Calculated properties

CaAuAl [P-62m] / DFT (r2SCAN) / lattice constant a: 7.196 Å / lattice constant c: 4.276 Å / density: 6.859 g/cm³ / mean distance to the nearest neighbour: 2.836 Å / shortest distance between two atoms: 2.719 Å
sudovikovite (PtSe2), Ir_Pt, 1-in-18 replacement / r2SCAN+rVV10 / lattice constant a: 3.738 Å / lattice constant c: 5.151 Å / mean distance from the doped site to its 6 nearest neighbours: 2.490 Å / change in volume per atom: -1.586 %
tI32-BaGe3 / DFT (r2SCAN) / lattice constant a: 7.791 Å / lattice constant c: 12.92 Å / density: 6.017 g/cm³ / mean distance to the nearest neighbour: 2.755 Å / mean distance from Ge to its 5 nearest neighbours: 2.746 Å [experiment: a = 7.824, c = 12.784 Å (X-ray powder diffraction)]
Y2Pt4Ge3Si [P-4m2] / DFT (r2SCAN) / lattice constant a: 4.258 Å / lattice constant c: 9.987 Å
Zr3TaSe7Te [Cm] / r2SCAN+D3(BJ) / lattice constant a: 14.23 Å / lattice constant b: 3.719 Å / lattice constant c: 12.92 Å / density: 6.200 g/cm³ / mean distance to the nearest neighbour: 2.655 Å / β of the conventional cell: 117.3 °
BaSr2SnN [P2/m], Y_Ba, 1-in-6 replacement / DFT (PBEsol) / lattice constant a: 5.194 Å / lattice constant b: 5.194 Å / lattice constant c: 5.279 Å / mean distance from the doped site to its 2 nearest neighbours: 2.278 Å / change in volume per atom: -1.852 %
Sn3Ge3Se2Te4 [P1] / rVV10 / lattice constant a: 4.328 Å / lattice constant b: 7.513 Å / lattice constant c: 11.94 Å
Ag [Fm-3m], In substituting for Ag, 1 in 27 / DFT (r2SCAN) / lattice constant a: 4.118 Å / mean distance from the doped site to its 12 nearest neighbours: 2.930 Å / change in volume per atom: 1.074 %
Na2ScCrSe4 [P2/m], S_Se (next to 1 Cr, 3 Na and 2 Sc), 1-in-16 replacement / DFT (r2SCAN) / lattice constant a: 6.617 Å / lattice constant b: 3.834 Å / lattice constant c: 7.193 Å / mean distance from the doped site to its 6 nearest neighbours: 2.750 Å / change in volume per atom: -0.855 %
WAl12 [Im-3], Pb_Al, 1-in-24 replacement / DFT (r2SCAN) / lattice constant a: 7.617 Å / mean distance from the doped site to its 11 nearest neighbours: 2.952 Å / change in volume per atom: 3.118 %
hexagonal Ta2N [P-31m] / DFT (r2SCAN) / lattice constant a: 5.298 Å / lattice constant c: 4.937 Å [experiment: a = 5.285, c = 4.919 Å (β)]
YCuSe2 [P21/c], Sc_Y, 1-in-8 replacement / hybrid DFT (HSE06) / lattice constant a: 6.626 Å / lattice constant b: 7.260 Å / lattice constant c: 7.018 Å / mean distance from the doped site to its 11 nearest neighbours: 3.068 Å / change in volume per atom: -1.119 %
α-V2O5 [Pmmn], Cu substituting for V, 1 in 8 / DFT (PBEsol) / lattice constant a: 3.554 Å / lattice constant b: 11.55 Å / lattice constant c: 4.226 Å / mean distance from the doped site to its 5 nearest neighbours: 1.871 Å / change in volume per atom: -2.543 %
SnGeSeTe [P3m1] / DFT (r2SCAN) / lattice constant a: 4.206 Å / lattice constant c: 21.99 Å
Ba2N2At [C2/c] / DFT (r2SCAN) / lattice constant a: 17.20 Å / lattice constant b: 4.480 Å / lattice constant c: 7.444 Å / density: 6.036 g/cm³ / mean distance to the nearest neighbour: 2.276 Å / β of the conventional cell: 100.4 °
1T-TiS2 [P-3m1], Fe_Ti, 11.1% Fe-doped / r2SCAN+rVV10 / lattice constant a: 3.402 Å / lattice constant c: 5.718 Å / mean distance from the doped site to its 6 nearest neighbours: 2.397 Å / change in volume per atom: -0.861 %